GeSe, two-dimensional crystal | HSE06@PBE | calculated minimum vertical band gap: 1.253 eV
LuInN₂ in #156 | rSCAN | calculated minimum vertical band gap: 1.416 eV
LiAlAs₂O₇ in #5 | GGA-PBE | calculated minimum vertical band gap: 3.115 eV
cubic PbHfO3 in Pm-3m | HSEsol | calculated minimum vertical band gap: 3.420 eV; vs observed: PbHfO3 (perovskite, Pbam): band gap = 3.4 eV (optical measurement)
Si in #12 | r²SCANh | calculated minimum vertical band gap: 1.146 eV; vs observed: Si (phase not stated): smallest direct gap = 3.4 eV (4.2 K, at Γ point)
Ge₃Si₁₁ in #44, at 6 GPa | GFN1-xTB (tight binding) | calculated minimum vertical band gap: 0.295 eV
HfO2, sheet | WC | calculated minimum vertical band gap: 4.952 eV
rock-salt CsF in #225 | revPBE | calculated minimum vertical band gap: 5.673 eV
SnGeSTe in Cm, -3% uniaxial strain along [010], other dimensions held | PBE0@PBE | calculated minimum vertical band gap: 1.244 eV
double perovskite Cs₂NaBiI₆, +1.5% biaxial strain in the (111) plane, other dimensions held | GGA-PBE | calculated minimum vertical band gap: 2.329 eV
layered hexagonal AlN | B3LYP | calculated minimum vertical band gap: 5.202 eV; vs observed: AlN (F-43m): smallest direct gap = 5.93 eV (film, spectroscopic ellipsometry)
SnSc₂Te₄, two-dimensional crystal | HSE03 | calculated minimum vertical band gap: 1.495 eV
In4AlP2As3 in C2 | PBE+D3(BJ) | calculated minimum vertical band gap: 0.518 eV
MgCdZnO3 in P3m1 | PBE+D3 | calculated minimum vertical band gap: 1.121 eV
Sn₃Se₅S, two-dimensional crystal | HSE06@PBE | calculated minimum vertical band gap: 1.908 eV
Pb₄ZrO₆ in #167 | HSEsol | calculated minimum vertical band gap: 2.388 eV